{"compound": "TlCrO2Cl2", "space_group": "Pmm2", "system": "spins ferromagnetic", "method": "rVV10", "V/N [Å3/atom]": 19}
{"compound": "orthorhombic Ba₂CuAsBi", "space_group": "Cmc2₁, orthorhombic", "method": "GGA-PBEsol", "V/N [Å3/atom]": 32}
{"compound": "trigonal In₄Al₂SbAs₅", "space_group": "P3m1, trigonal", "method": "PET-OMat-S+D3(BJ) (machine-learned potential)", "V/N [Å3/atom]": 28}
{"compound": "tetragonal ordered Cu₄Sn₀.₅Ge₀.₅", "space_group": "P422, tetragonal", "system": "+1% uniaxial strain along [110]", "method": "GGA-PBEsol", "V/N [Å3/atom]": 14}
{"compound": "LuF3", "space_group": "Pm-3m", "method": "PET-OMAD-S (machine-learned potential)", "V/N [Å3/atom]": 20}
{"compound": "trigonal ScGaAlN₃", "space_group": "P3m1, trigonal", "method": "MACE-MPA-0+D3(BJ) (machine-learned potential)", "V/N [Å3/atom]": 10}
{"compound": "tetragonal Ni₃Ga", "space_group": "I4/mmm, tetragonal", "method": "LDA", "V/N [Å3/atom]": 11}
{"compound": "cubic TiAuNiGa", "space_group": "F-43m, cubic", "method": "r²SCAN", "V/N [Å3/atom]": 15}
{"compound": "Zr2InN", "space_group": "P63/mmc", "method": "r2SCAN+SOC", "V/N [Å3/atom]": 17}
{"compound": "Zn8Pb", "space_group": "I4/mmm", "method": "SevenNet-l3i5 (machine-learned potential)", "V/N [Å3/atom]": 17}
{"compound": "hexagonal Nb₃VTe₈", "space_group": "P-6m2, hexagonal", "method": "HSE06+D3(BJ)", "V/N [Å3/atom]": 24}
{"compound": "tetragonal Ca₃HfTiO₇", "space_group": "I4mm, tetragonal", "method": "GGA-PBEsol", "V/N [Å3/atom]": 13}
{"compound": "cubic TiPdPb", "space_group": "F-43m, cubic", "method": "HSE06", "V/N [Å3/atom]": 20}
{"compound": "orthorhombic CoNi₃Si₄", "space_group": "Pmc2₁, orthorhombic", "system": "-1.5% biaxial strain in the (001) plane", "method": "GGA-PBEsol", "V/N [Å3/atom]": 12}
{"compound": "tetragonal Nb₅Mo", "space_group": "P4/mmm, tetragonal", "method": "OFR2", "V/N [Å3/atom]": 17}
{"compound": "Na3N", "space_group": "Pm-3m", "method": "LDA", "V/N [Å3/atom]": 25, "lab value": "volume 26.37 Å³/atom (293 K, diffraction)"}
{"compound": "Pb4H6Cl10Si4", "space_group": "P-1", "system": "at 4.5 GPa", "method": "r2SCAN+D3(BJ)", "V/N [Å3/atom]": 20}
{"compound": "Rb2CuNiCl6", "space_group": "P-3m1", "system": "+2% biaxial strain in the (0001) plane", "method": "r²SCAN", "V/N [Å3/atom]": 26}
{"compound": "tetragonal Cd₂GeSiN₄", "space_group": "I-42m, tetragonal", "system": "-1.5% biaxial strain in the (001) plane", "method": "GGA-PBEsol", "V/N [Å3/atom]": 12}
{"compound": "ScNi7O12", "space_group": "Im-3", "method": "CHGNet 0.3.0 (machine-learned potential)", "V/N [Å3/atom]": 9}
{"compound": "MgHgZn3Se5", "space_group": "Imm2", "method": "HSE06", "V/N [Å3/atom]": 25}
{"compound": "HfRhPb", "space_group": "Pnma", "method": "r²SCAN", "V/N [Å3/atom]": 20}
{"compound": "cubic Y₃As₄", "space_group": "I-43d, cubic", "method": "r²SCAN", "V/N [Å3/atom]": 23}
{"compound": "Ge", "space_group": "Im-3m", "method": "SCAN", "V/N [Å3/atom]": 18, "lab value": "Ge (Fd-3m): volume 22.63 Å³/atom (298 K, diffraction)"}
{"compound": "monoclinic Mn₄CoGa", "space_group": "C2/m, monoclinic", "method": "GGA-PBEsol", "remark": "doubtful", "V/N [Å3/atom]": 11}
{"compound": "monoclinic CoNiSi₂", "space_group": "P2₁/m, monoclinic", "method": "HSE06", "V/N [Å3/atom]": 11}
{"compound": "thoreaulite (Ta₂SnO₆)", "method": "PET-OMAD-S+D3(BJ) (machine-learned potential)", "V/N [Å3/atom]": 13, "lab value": "Ta2SnO6 (Cc): volume 12.85 Å³/atom (diffraction)"}
{"compound": "monoclinic AuBiTe", "space_group": "C2/c, monoclinic", "system": "+0.8% biaxial strain in the (001) plane", "method": "r²SCAN", "V/N [Å3/atom]": 30}
{"compound": "orthorhombic Mg₂PbSnSe₄", "space_group": "Pmm2, orthorhombic", "method": "WC", "V/N [Å3/atom]": 25}
{"compound": "monoclinic Cr₃Au₇", "space_group": "C2/m, monoclinic", "method": "r²SCAN", "remark": "not the ground state", "V/N [Å3/atom]": 17}
{"compound": "orthorhombic Cu₂HgSnSe₄", "space_group": "Pmm2, orthorhombic", "method": "r²SCAN", "V/N [Å3/atom]": 25, "lab value": "Cu2HgSnSe4 (I-42m): volume 24.25 Å³/atom (diffraction)"}
{"compound": "tetragonal Na₂ZnSiTe₄", "space_group": "I-4, tetragonal", "method": "HSE06", "remark": "doubtful: it relaxed to a cell whose proportions differ from the given one's by over 8%", "V/N [Å3/atom]": 33}